Simulation summary

[PET-OMat-S (machine-learned potential)] CaNiGeH (P4/nmm), under biaxial strain of -0.5% in the (100) plane: average volume per atom = 15.3 Å^3/atom; vs experiment: unstrained CaNiGeH (P4/nmm): volume = 15.52 Å³/atom (diffraction)
[DFT (PBEsol)] ordered Si2.5Ge0.5C2 (R3m), under 12 GPa (remark: doubtful: the cell's symmetry or starting geometry may have kept it from a lower structure): average volume per atom = 11.1 Å^3/atom
[DFT (PBEsol)] BiSb3Se2Te4 (Imm2), at 1 GPa: average volume per atom = 28.7 Å^3/atom
[SevenNet-l3i5 (machine-learned potential)] C14 Laves phase TiFe2 (P63/mmc), -3% biaxial strain in the (0001) plane: average volume per atom = 11.9 Å^3/atom; vs experiment: unstrained TiFe2 (P63/mmc): volume = 13.00 Å³/atom (diffraction)
[DFT (PBE)] cubic CsPbI3: average volume per atom = 52.6 Å^3/atom; vs experiment: CsPbI3 (Pnma): volume = 47.46 Å³/atom (295 K, diffraction)
[SevenNet-l3i5 (machine-learned potential)] ordered Hf0.5Zr0.5O2 (R-3m), under 6 GPa: average volume per atom = 10.9 Å^3/atom
[r2SCAN+rVV10] CdI2-type SnSe2, under 8 GPa: average volume per atom = 22.6 Å^3/atom; vs experiment: SnSe2 (P-3m1) at ambient pressure: volume = 25.74 Å³/atom (diffraction)
[r2SCAN meta-GGA] L12 Cu3Ag (Pm-3m), under biaxial strain of -2% in the (001) plane: average volume per atom = 12.8 Å^3/atom
[DFT (PBE)] ScTe (P63/mmc): average volume per atom = 25.8 Å^3/atom; vs experiment: volume = 24.71 Å³/atom (293 K, diffraction)
[rev-vdW-DF2] HfPtSe4 (C2/m): average volume per atom = 23.5 Å^3/atom
[PET-OMat-S (machine-learned potential)] CoNi4Cu5 (P-6m2), under 20 GPa: average volume per atom = 10.2 Å^3/atom
[MACE-MPA-0 (machine-learned potential)] CsBiNb2O7 (P4/mmm): average volume per atom = 16.3 Å^3/atom
[DFT (PBE)] AuCd2 (Fm-3m): average volume per atom = 23.7 Å^3/atom
[r2SCAN meta-GGA] CuAuO2 (R-3m), under 2 GPa: average volume per atom = 11.6 Å^3/atom
[vdW-DF] CsLuS2 (R-3m): average volume per atom = 29.2 Å^3/atom
[DFT (PBEsol)] Ba3SrZr2Nb2O12 (I4mm), +0.5% [001] uniaxial strain: average volume per atom = 14.0 Å^3/atom